First-principles data

* BAlSb2 in No. 160, +0.5% biaxial strain in the (0001) plane: vdW-DF-C09 (remark: doubtful: the average over energy may be far from the value at the Fermi level itself, and can even change the other way) density of states within about 0.2 eV of the Fermi energy 0.034 states/eV per atom
* Pd2MnSb in No. 123, P4/mmm order with 33% unlike pairs: PET-OMat-S (machine-learned potential) atomic volume 17.2 Å^3/atom [expt.: Pd2MnSb (Fm-3m): volume 16.57 Å³/atom (diffraction)]